{"formula": "orthorhombic MgGeN2", "sg": "Pna21", "lab value": "MgGeN2 (Pna21): band gap 4.28 eV (film, optical transmittance)", "xc": "r2SCAN+rVV10", "calculated band-gap energy [eV]": 3.5}
{"formula": "D0a MoNi3", "xc": "revTPSS", "average DOS within approximately ±0.2 eV of the Fermi level [states/eV per atom]": 0.774}
{"formula": "Y3AlO6", "sg": "R3", "case": "+0.8% biaxial strain in the (0001) plane", "xc": "PBEsol", "mean atomic volume [A^3/atom]": 13}
{"formula": "NbRu3O8", "sg": "Cmmm", "xc": "SevenNet-l3i5 (machine-learned potential)", "shear modulus (VRH average) [GPa]": 63.68, "modulus of elasticity (Hill average) [GPa]": 176.1}
{"formula": "ordered Hf0.25Ti0.75N", "sg": "Cmmm", "xc": "GFN1-xTB (tight binding)", "mean atomic volume [A^3/atom]": 9}
{"formula": "ordered Zr0.5Ti0.5O2", "sg": "Cmmm", "lab value": "Zr0.5Ti0.5O2 (alloy, Pbcn): band gap 3.65 eV (diffuse reflectance at room temperature)", "xc": "HSE06", "calculated E_g^dir [eV]": 3.779}
{"formula": "HfWO4", "sg": "P21", "case": "+2.4% uniaxial deformation along [100]", "xc": "r²SCAN", "unit-cell edge length a [Å]": 5.151, "lattice parameter b [Å]": 4.969, "c-axis lattice parameter [Å]": 5.282, "mass density [g/cm^3]": 10.74, "⟨d_NN⟩ [Å]": 2.062, "minimum first-shell distance around W [Å]": 2.026}
{"formula": "2H-copper indium oxide", "sg": "P63/mmc", "case": "+3.6% (0001) biaxial strain", "lab value": "unstrained CuInO2 (3-layer polytype, R-3m): highest zone-centre phonon 678 cm⁻¹ (powder, Raman)", "xc": "revPBE+D3(BJ)", "remark": "without LO-TO splitting", "highest Γ-point phonon frequency [1/cm]": 686}
{"formula": "Hf2ZrNbO8", "sg": "Pmm2", "case": "+2.4% (010) biaxial strain", "xc": "LDA", "maximum first-shell Hf–neighbour separation r_max [Å]": 2.399, "ε_zz (z normal to the (010) plane) [%]": -1.779}
{"formula": "rutile GeO2", "sg": "P42/mnm", "case": "started as Pnnm", "lab value": "band gap 4.68 eV (rutile, 10 K, optical absorption)", "xc": "GW (G0W0@PBE)", "calculated band-gap energy [eV]": 3.3}
{"formula": "wurtzite beryllium selenide", "sg": "P63mc", "xc": "PBEsol", "heat of formation [eV per atom]": -0.8}
{"formula": "Li2SeO", "sg": "P-6m2", "xc": "SevenNet-0 (machine-learned potential)", "remark": "doubtful: it relaxed to a cell whose proportions differ from the given one's by over 8%", "mean atomic volume [A^3/atom]": 13}
{"formula": "LaPb2TaO6", "sg": "R-3", "case": "+1.2% [11-20]/[0001] shear strain", "xc": "SevenNet-l3i5+D3(BJ) (machine-learned potential)", "E_strained − E_unstrained [meV per atom]": 0.293, "shear stress component [GPa]": 0.512}
{"formula": "Ta2NbWC4", "sg": "P-6m2", "xc": "r²SCAN", "average DOS within approximately ±0.2 eV of the Fermi level [states/eV per atom]": 0.623}
{"formula": "PtAu", "sg": "P4/mmm", "xc": "PBE", "average DOS within approximately ±0.2 eV of the Fermi level [states/eV per atom]": 0.817, "mean Fermi velocity ⟨v_F⟩ [10⁵ m/s]": 4.798}
{"formula": "rock-salt magnesium sulfide", "xc": "r²SCAN", "harmonic average of the effective mass of holes over crystal directions [m_e]": 0.528}